Calculated properties

We ran GGA-PBEsol on Al2GaP3 (I-4m2, #119) (-2% biaxial strain in the (100) plane) and found that its static dielectric constant κ is 11.1.

We ran GGA-PBEsol on β-AgI (P63mc) (remark: doubtful) and found that its static dielectric constant κ is 7.0. As measured, it has a static permittivity of 7 (β, wurtzite).

We ran r²SCAN on Zr2N2S (P63/mmc) and found that its static dielectric constant κ is 21.7.

When W3MoS8 (P-6m2) (+2.4% uniaxial strain along [0001]) is calculated with PBE+D3(BJ), the static dielectric constant κ is 11.5.

When HfO2 (Pbca, #61) is calculated with GGA-PBE, the static dielectric constant κ is 19.2. Measurements on HfO2 (phase not stated) find a static permittivity of 25 (gate dielectric).

When ordered Ga0.5Al0.5N (R3m, #160) (+1.5% uniaxial strain along [11-20]) is calculated with GGA-PBEsol, the static dielectric constant κ is 9.4.

We ran PBE+D3(BJ) on tetragonal BiOCl (P4/nmm) (-2% uniaxial strain along [001]) and found that its static dielectric constant κ is 40.2.

When ordered ZnS0.75Se0.25 (P3m1, #156) (+1.5% biaxial strain in the (11-20) plane, other dimensions held) is calculated with GGA-PBEsol, the static dielectric constant κ is 9.7.

When SeS2 (C2, #5) is calculated with PBE+D3(BJ), the static dielectric constant κ is 9.9.

We ran GGA-PBEsol on alpha-quartz GeO2 (P3_221, #154) (+3% biaxial strain in the (0001) plane) and found that its static dielectric constant κ is 6.2. Measurements on unstrained GeO2 (P42/mnm) find a static permittivity of 14.5 (single crystal, in the basal plane, infrared reflectance).

We ran GGA-PBEsol on vacancy-ordered double perovskite Cs2PtCl6 (Fm-3m) (+1% uniaxial strain along [111], other dimensions held) and found that its static dielectric constant κ is 5.6.

When LiNaClBr (R3m) (+3% biaxial strain in the (0001) plane) is calculated with GGA-PBE, the static dielectric constant κ is 23.6.

We ran r²SCAN on NbAl2SbO8 (Cm, #8) and found that its static dielectric constant κ is 11.7.

When GaBe2N2Cl (P-6m2, #187) is calculated with GGA-PBE (remark: doubtful), the static dielectric constant κ is 35.1.

We ran GGA-PBEsol on NiScAs (F-43m, #216) and found that its static dielectric constant κ is 20.8.

We ran GGA-PBEsol on Ga2MgGeN4 (I-4, #82) (+3% biaxial strain in the (110) plane) and found that its static dielectric constant κ is 10.8.